Ba4(O2)Br6 (P6_3mc, no. 186) | r2SCAN+rVV10 | volume: 31.3 Å³/atom
Sn2AsS (R-3m, no. 166) | DFT-r2SCAN | volume: 23.9 Å³/atom
Sr2Pd2GeP (P-6m2, no. 187) | r2SCAN+rVV10 | volume: 23.0 Å³/atom
Sr2As (I4/mmm) | DFT-PBEsol | volume: 31.6 Å³/atom
Be(OH)F (Cc) | DFT-r2SCAN | volume: 8.7 Å³/atom
LaCoBe2 (R-3m, no. 166) | DFT-PBEsol | volume: 15.4 Å³/atom
TaSeF3 (Imm2, no. 44) | r2SCAN+rVV10 | volume: 19.5 Å³/atom
L12 NbRh3 | DFT-r2SCAN | volume: 14.4 Å³/atom; vs experiment: volume 14.43 Å³/atom (diffraction)
LiMg2In (I4/mmm, no. 139) | DFT-PBE | volume: 21.5 Å³/atom
ordered K0.5Li1.5O (I4/mmm, no. 139) | DFT-PBE | volume: 12.0 Å³/atom
PbSnTe4 (P3m1, no. 156) | r2SCAN+rVV10 | volume: 31.9 Å³/atom
Sr2AlSbO6 (R-3, no. 148) | DFT-r2SCAN | volume: 11.7 Å³/atom
CaRu2Al2B (P4/mmm, no. 123) | r2SCAN+rVV10 | volume: 16.1 Å³/atom
SrYPt (Pnma, no. 62) | DFT-r2SCAN | volume: 28.4 Å³/atom
CaCu2Si (P63/mmc) | DFT-PBEsol | volume: 17.4 Å³/atom
YAgS2 (I4_1md, no. 109) | DFT-HSE06 | volume: 22.1 Å³/atom
MnCuAs2 (P-3m1, no. 164) | DFT-r2SCAN | volume: 16.2 Å³/atom
LiMg2In3 (Pmma, no. 51) | DFT-PBEsol | volume: 21.5 Å³/atom
La3AgSnS7 (P6_3, no. 173) | DFT-r2SCAN | volume: 24.0 Å³/atom
TlTe2 (I4/mmm, no. 139) | DFT-r2SCAN | volume: 37.3 Å³/atom
SrGa7P (I4mm, no. 107) | DFT-PBEsol | volume: 19.4 Å³/atom
CsInO2 (I-42d, no. 122) | DFT-r2SCAN | volume: 21.1 Å³/atom
Ba4Ti3Si3O16 (Cmc21) | DFT-r2SCAN | volume: 15.1 Å³/atom
tellurium disulfide (TeS2) (C2, no. 5) | DFT-r2SCAN | volume: 29.4 Å³/atom
LiMg2F5 (C2/m, no. 12) | r2SCAN+U | volume: 10.6 Å³/atom
Cs2InSbCl6 (Fm-3m) | DFT-HSE06 | volume: 36.2 Å³/atom
NaBiF4 (R-3m) | DFT-r2SCAN | volume: 14.9 Å³/atom
KCuO2 (Cmcm) | DFT-HSE06 | volume: 17.6 Å³/atom; vs experiment: volume 17.33 Å³/atom (diffraction)
Nd3Te4 (I-43d) | r2SCAN+rVV10 | volume: 30.6 Å³/atom; vs experiment: volume 29.95 Å³/atom (diffraction)
YSeS (P4/nmm, no. 129) | DFT-r2SCAN | volume: 21.4 Å³/atom
Mg3Ti2B10 (P6/mmm, no. 191) | DFT-r2SCAN | volume: 9.1 Å³/atom
HfTiN2 (I41/amd) | DFT-r2SCAN | volume: 10.7 Å³/atom